Computed values

PET-MAD-S 1.6 (machine-learned potential) gives orthorhombic HfN2Zr (Pmma) (-3.6% biaxial strain in the (010) plane) an E_strained − E_unstrained of 56.31 meV atom⁻¹ and a mean in-plane stress (negative in compression) of -22.56 GPa.

DFT (PBE) predicts that monoclinic F6K2MgMn (C2/m) has a mean distance between the manganese site and the 6 closest atoms of 2.150 Å.

MACE-MPA-0 (machine-learned potential) gives Fe3Co2Ni (P2/m) a lowest optical-branch frequency at the BZ center (negative for an imaginary mode) of 82.34 cm-1.

GFN1-xTB (tight binding) gives tetragonal S8Ti3Zr (P-4m2) (remark: doubtful: it relaxed to a cell whose proportions differ from the given one's by over 8%) an average volume per atom of 21 A^3/atom.

PET-OMat-S (machine-learned potential) predicts that monoclinic Al2GaInP4 (Cm) has an average volume per atom of 22 A^3/atom.

r2SCAN meta-GGA predicts that cubic Al3In (Pm-3m) has an incompressibility of 71 GPa.

PW91 gives hexagonal titanium monosulfide (P6_3/mmc) (+1.5% biaxial strain in the (0001) plane) a D(E) averaged from about 0.2 eV below to about 0.2 eV above EF of 0.650 states/eV per atom and a Fermi velocity averaged over the Fermi surface of 2.781 10⁵ m/s.

DFT (PBEsol) predicts that tetragonal CrHfN3Zr (I4mm) has a D(E) averaged from about 0.2 eV below to about 0.2 eV above EF of 0.352 states/eV per atom, a spin polarization P close to the Fermi level of 5.76 %, a largest local spin magnetic moment μ_spin of 2.534 μB, an orientationally averaged unscreened plasma frequency of 6.082 eV, a free-carrier plasma energy in the ab plane of 7.007 eV and a bare c-axis plasma frequency ωp,c of 3.576 eV.

PBE+D3(BJ) gives hexagonal cadmium sulfide (P-6m2) (remark: doubtful) a D(E) averaged from about 0.4 eV below to about 0.4 eV above EF of 0.176 states/eV per atom.

MACE-MPA-0 (machine-learned potential) predicts that monoclinic CrO2Pd (C2/m) has an average volume per atom of 12 A^3/atom.

PET-OMat-S (machine-learned potential) predicts that TaSi3C2Ge2 (P3m1) (remark: doubtful: it includes the strain energy of another functional's geometry) has an E_f of 0.2 eV/atom.

MACE-MPA-0 (machine-learned potential) predicts that 27R-silicon carbide (R3m) (+4.5% uniaxial strain along [0001], other dimensions held) has an E_strained − E_unstrained of 33.14 meV atom⁻¹ and a uniaxial stress σ (positive in tension) of 21.33 GPa.

PET-OMAD-S (machine-learned potential) predicts that rock-salt gallium nitride (remark: without LO-TO splitting) has a top zone-centre optical mode of 263 cm-1. As measured, GaN (F-43m) has a highest zone-centre phonon of 552 cm⁻¹.

DFT (PBE) predicts that monoclinic BGa2N4Y (Pm) has a mean distance between the yttrium site and the 4 closest atoms of 2.231 Å.

WC gives monoclinic Ba3Cd2Sb4 (C2/m) (+2% uniaxial strain along [010]) an E_strained − E_unstrained of 1.382 meV atom⁻¹ and a uniaxial stress σ (positive in tension) of 0.652 GPa.

r2SCAN meta-GGA predicts that Mo2RuCuAl8 (Pmm2) has a D(E) averaged from about 0.4 eV below to about 0.4 eV above EF of 0.437 states/eV per atom.

DFT (PBEsol) predicts that GeC (P3m1) (-1.5% biaxial strain in the (0001) plane) has an electron effective mass m* of 0.75 m_0.

rev-vdW-DF2 predicts that hexagonal MoTaTe4 (P-6m2) has a D(E) averaged from about 0.2 eV below to about 0.2 eV above EF of 0.555 states/eV per atom.

DFT-LDA predicts that monoclinic Al3As4In2Sb (Cm) (on the lattice of Ga2Al3As4Sb) has an electron effective mass m* of 0.08 m_0.

GFN1-xTB (tight binding) gives orthorhombic NbSe8W3 (Pmm2) (+3.6% uniaxial strain along [100]) a calculated E_gap of 0.0 eV.

DFT (PBE) predicts that orthorhombic N4TiZr3 (Pmmm) (+1.6% biaxial strain in the (010) plane) has a cell length a of 3.249 Å, a lattice constant b of 4.495 Å, a unit cell dimension c of 6.497 Å, a density ρ of 6.609 g/cm^3, a mean nearest-neighbour distance of 2.247 Å and a minimum distance from Zr to its nearest neighbors of 2.247 Å.

r2SCAN meta-GGA predicts that tetragonal FeNi (P4/nmm) (+2% biaxial strain in the (110) plane) has a net magnetic moment μ of 1.7 μB per atom. Experiment gives unstrained FeNi (alloy, Fm-3m) a saturation moment per atom of 1.64 μB (magnetic induction).

DFT-LDA predicts that cubic CsSnI3 (Pm-3m) has an average volume per atom of 44 A^3/atom. Experimentally, CsSnI3 (Pnma) has a volume of 43.59 Å³/atom (300 K, diffraction).

MACE-MPA-0 (machine-learned potential) predicts that rhombohedral O6TeY2 (R-3) has an average volume per atom of 18 A^3/atom. As measured, O6TeY2 (P212121) has a volume of 13.08 Å³/atom (293 K, diffraction).

DFT-LDA predicts that CdI2-type titanium ditelluride (on the lattice of ZrTe2) (remark: without LO-TO splitting) has a top zone-centre optical mode of 243 cm-1.

HSE06 hybrid DFT gives monoclinic In3N8Sc4Y (Pm) (+0.8% biaxial strain in the (001) plane) a calculated E_gap of 2.1 eV.

PBE+D3(BJ) gives orthorhombic MoSe8W3 (Pmm2) (+3.6% uniaxial strain along [010]) an average volume per atom of 20 A^3/atom.

MACE-MPA-0 (machine-learned potential) gives monoclinic Cr3O8Sn (C2/m) an average volume per atom of 11 A^3/atom.

r2SCAN meta-GGA predicts that hexagonal Mg2Ni (+2.4% biaxial strain in the (11-20) plane) has a calculated E_gap of 0.0 eV.

DFT-LDA gives 1T-hafnium disulfide (+1% biaxial strain in the (0001) plane) an E_strained − E_unstrained of 1.970 meV atom⁻¹ and a mean in-plane stress (negative in compression) of 1.715 GPa.

GFN1-xTB (tight binding) predicts that orthorhombic BrClCu2 (Amm2) (remark: doubtful: it relaxed to a cell whose proportions differ from the given one's by over 8%) has an average volume per atom of 19 A^3/atom.

PW91 predicts that cubic MnZn (Pm-3m) has a net magnetic moment μ of 1.5 μB per atom.